Task: estimate the DFT (r2SCAN) result for a (110) slab of Ti4CN3 [P4/mmm] (6.3 Å film).
Answer: calculated band gap 0.00 eV

Q: What does DFT-PBE give for Co6TaTi [P4/mmm]?
A: The density of states within about 0.4 eV of the Fermi level is 1.142 states/eV per atom.

Q: What does PW91 give for Fe6Co4NiPt [C2/m] (remark: doubtful: it includes the strain energy of another functional's geometry)?
A: The formation energy is -0.06 eV per atom.

Q: What does DFT (LDA) give for HfZrP2Cl2 [Pm]?
A: The electron effective mass is 0.94 electron masses.

Task: estimate the DFT (LDA) result for the neutral V_N defect (site 1 of 2) in boron nitride (BN) [P-6m2] (48-atom cell, N-rich) (remark: doubtful: it includes the strain energy of another functional's geometry).
Answer: formation energy 8.90 eV

Experimentally, TiO2 (phase not stated) has an electron affinity of 4.1 eV.
Q: What does DFT-PBEsol give for a (001) slab of titanium dioxide (TiO2) [Pnma] (13.5 Å film)?
A: The electron affinity is 4.02 eV.

Task: estimate the DFT-PBE result for FeCrB8 [P2/m].
Answer: volume 7.3 Å³ per atom

Q: What does PBE+D3(BJ) give for a sheet of ordered GaTe0.5Se0.5 [P-3m1] (2 layers)?
A: The ionization energy is 5.36 eV.

Task: estimate the DFT (r2SCAN) result for the Br_S defect in a sheet of tungsten disulfide (WS2) (1 in 24) (remark: doubtful).
Answer: work function 4.10 eV

Task: estimate the DFT (r2SCAN) result for In6P2SbAs3 [Pm].
Answer: energy of mixing from In3PAs2 and In3PSb2 in the Pmm2 structure 8.183 meV/atom

Q: What does DFT-PBE give for NaPdPb [Fmmm]?
A: The density of states within about 0.4 eV of the Fermi level is 0.380 states/eV per atom.

Task: estimate the LAK result for the Sb_Mg defect in MgCaF4 [Cmmm] (1 in 4) (remark: doubtful: it includes the strain energy of another functional's geometry).
Answer: substitution energy 6.03 eV

Q: What does DFT-PBEsol give for the (11-20) surface of AlGaN2 [P3m1] (6.3 Å film)?
A: The surface energy is 2.11 J/m².

Q: What does revPBE give for a (11-20) slab of MnCdTe2 [P-3m1] (6.2 Å film)?
A: The density of states within about 0.2 eV of the Fermi level is 0.346 states/eV per atom, the spin polarisation near the Fermi level is 26.09 % and the largest spin moment on one atom is 4.535 μB.

Task: estimate the DFT-PBEsol result for Al3Ga2P4As [R3m].
Answer: elastic constant C33 163.6 GPa, elastic constant C44 40.98 GPa, Poisson's ratio (Hill average) 0.263, Vickers hardness (empirical estimate) 7.071 GPa, longitudinal speed of sound in a polycrystal 6.599 km/s and transverse speed of sound in a polycrystal 3.742 km/s

Q: What does r²SCAN+D3(BJ) give for the neutral Zn_i defect in ordered ZnS0.5Se0.5 [P3m1] (36-atom cell, from the pure elements)?
A: The formation energy is 3.05 eV.

Task: estimate the PW91 result for the (010) surface of CoAl7 [C2/m] (7.1 Å film) (remark: doubtful: it includes the strain energy of another functional's geometry).
Answer: surface energy 1.15 J/m²

Task: estimate the DFT (LDA) result for a (11-20) slab of AlGaB2N4 [P3m1] (4.3 Å film).
Answer: ionization energy 5.22 eV

When TiS3 (P21/m) is measured, the optical gap is 1.0 eV (rounded literature value).
Q: What does GW (G₀W₀@PBE) give for TiS3 [P21/m]?
A: The calculated band gap is 0.98 eV.

Task: estimate the DFT (r2SCAN) result for Ga2Al2AsPSb2 [Pm].
Answer: shear modulus (Hill average) 39.52 GPa, Young's modulus (Hill average) 98.64 GPa, highest zone-centre vibration of the computed cell 375.0 cm⁻¹, energy of mixing from AlGaPSb and AlGaAsSb in the Pm structure 2.017 meV/atom, Poisson's ratio (Hill average) 0.248 and Vickers hardness (empirical estimate) 5.967 GPa

Q: What does DFT (r2SCAN) give for the neutral P_Br defect in a sheet of MoPBr (36-atom cell)?
A: The calculated gap between filled and empty levels is 0.104 eV.

Task: estimate the PET-OMat-S+D3(BJ) (machine-learned potential) result for the Fe_Mo defect in 2H-molybdenum disulfide (under +0.75% of biaxial strain in the (0001) plane, 1 in 8).
Answer: substitution energy 2.45 eV

Task: estimate the PW91 result for Zn4TeSSe2 [Pm].
Answer: hole mass (harmonic mean over directions) 0.255 m_e and energy of mixing from Zn2SSe and Zn2TeSe in the Pmc21 structure 23.60 meV/atom

In experiments on bulk CuAl2 (CuAl2 type, I4/mcm), the band gap is 0 eV (a metal, no gap).
Task: estimate the PBE+D3 result for a (110) slab of fluorite-type CuAl2 (8.2 Å film).
Answer: calculated band gap 0.00 eV

Q: What does DFT-PBEsol give for a (110) slab of galena (lead sulfide) [Fm-3m] (12.5 Å film)?
A: The surface energy is 0.39 J/m².

Task: estimate the DFT (LDA) result for As substituting for Se (site 4 of 7) in Ta2Mo2SSe7 [P3m1] (14.3% As) (remark: doubtful).
Answer: density of states within about 0.4 eV of the Fermi level 0.539 states/eV per atom

Q: What does rev-vdW-DF2 give for the neutral H_i defect in H2MnO2 [C2/m] (30-atom cell)?
A: The largest shift of a host atom is 0.771 Å.

Task: estimate the DFT-PBE result for a neutral Sb vacancy (site 1 of 6) in InGa4AlSb6 [P3m1] (36-atom cell, from the pure elements) (remark: doubtful).
Answer: formation energy 2.60 eV

In experiments on CuInSe2 (I-42d), the formation enthalpy is -200 kJ/mol.
Q: What does DFT-PBEsol give for chalcopyrite copper indium diselenide [I-42d] (remark: doubtful: it includes the strain energy of another functional's geometry)?
A: The formation energy is -0.39 eV per atom.

Q: What does DFT-PBE give for a (11-20) slab of ordered Si0.5Ge0.5 [R-3m] (5.9 Å film, hydrogen-capped) (remark: doubtful: it includes the strain energy of another functional's geometry)?
A: The surface energy relative to the bulk and H2 molecules is 0.220 J/m².

Q: What does DFT-PBEsol give for a (0001) slab of ilmenite lithium niobate (4.7 Å film)?
A: The surface energy is 0.29 J/m².

In experiments on CuSc (Pm-3m), the volume is 17.26 Å³/atom (diffraction).
Q: What does AM05 give for CsCl-type CuSc?
A: The volume is 16.7 Å³ per atom.